Computed values

* As2 Pb1 Si1 [R3m]: GGA-PBE formation energy 0.24 eV/atom
* SnSi4C5 [P3m1]: PET-MAD-S 1.6 (machine-learned potential) elastic constant C44 122.1 GPa
* AlB3N3P [P3m1]: PBE+D3(BJ) lowest optical phonon at the zone centre (negative if imaginary) 86.07 cm⁻¹
* Bi4 Cd1 O12 Zn1 [Pm]: PET-OMat-S+D3(BJ) (machine-learned potential) volume 14.1 Å³/atom
* FeSi-type ruthenium monosilicide: GGA-PBE volume 13.3 Å³/atom
* fcc palladium: r²SCAN volume 15.0 Å³/atom [experiment: volume = 14.75 Å³/atom (diffraction)]
* Mg2 S1 Se1 [P4/mmm], ε_[110] = -0.75%, uniaxial: GGA-PBE hole mass (harmonic mean over directions) 0.406 m_e, energy relative to the unstrained cell 0.445 meV/atom, uniaxial stress, positive in tension -0.945 GPa
* Ga2Te3, sheet: optB88-vdW work function 5.38 eV
* Co2 Ge6 Ni1 [P-3m1]: GGA-PBEsol formation energy -0.24 eV/atom
* C1 Ge1 Si1 Sn1 [Cm]: GGA-PBE lattice constant a 12.78 Å, lattice constant b 3.524 Å, lattice constant c 7.003 Å, density 4.968 g/cm³, mean distance to the nearest neighbour 2.089 Å, β of the conventional cell 101.0 °
* Al9 Ta1 Ti1 W1 [Fmm2]: GGA-PBE density 5.818 g/cm³, mean distance to the nearest neighbour 2.696 Å, lattice constant a 5.420 Å, lattice constant b 8.492 Å, lattice constant c 16.26 Å, mean distance from the W site to its 12 nearest neighbours 2.810 Å
* Fe2 O6 Pb1 Sr1 [P4/mmm]: MACE-MPA-0 (machine-learned potential) volume 12.3 Å³/atom
* Nb1 O6 Pb2 Zr1 [P4/mmm]: GGA-PBE density of states within about 0.2 eV of the Fermi level 0.405 states/eV per atom
* B3 In1 N4 [P-6m2]: PET-OMat-S (machine-learned potential) (remark: doubtful: it includes the strain energy of another functional's geometry) formation energy 0.80 eV/atom
* wurtzite gallium monoarsenide, (10-10) biaxial strain, ε = -1%: Tersoff (force field) lowest optical phonon at the zone centre (negative if imaginary) 96.69 cm⁻¹
* Mn6 P4 Sc1 [P-6m2]: GGA-PBE lattice constant a 6.832 Å, lattice constant c 3.324 Å
* trisodium trithioarsenite (Na3AsS3) [R3c]: GGA-PBEsol theoretical band gap 2.09 eV
* hexagonal barium metatitanate, ε_[0001] = -1%, uniaxial: GGA-PBE theoretical band gap 1.80 eV [experiment: unstrained BaTiO3 (tetragonal, P4mm): band gap = 3.2 eV]
* Ge3 Se4 Sn1 [Pm]: LDA (remark: doubtful: it includes the strain energy of another functional's geometry) formation energy -0.25 eV/atom
* HfTi2ZrSi4 [Pmmm], on the lattice of HfTi2VSi4: r²SCAN theoretical band gap 0.00 eV
* Rb2TaNbO6 [P4/mmm], +5.4% shear strain between [110] and [001]: HSE06@PBE theoretical band gap 3.27 eV
* AgAlB4C4 [P2/m], +0.5% uniaxial strain along [001]: GGA-PBE (remark: doubtful: the k-points may have missed a band edge, or a crossing of bands) theoretical band gap 0.17 eV
* W2Mo [P-3m1], -1.5% biaxial strain in the (0001) plane: GGA-PBEsol theoretical band gap 0.00 eV
* Ge1 Pb1 S1 Se1 [Pmn2_1], sheared by +4.5% between the [001] and [100] axes: GGA-PBE electron effective mass 0.29 m_e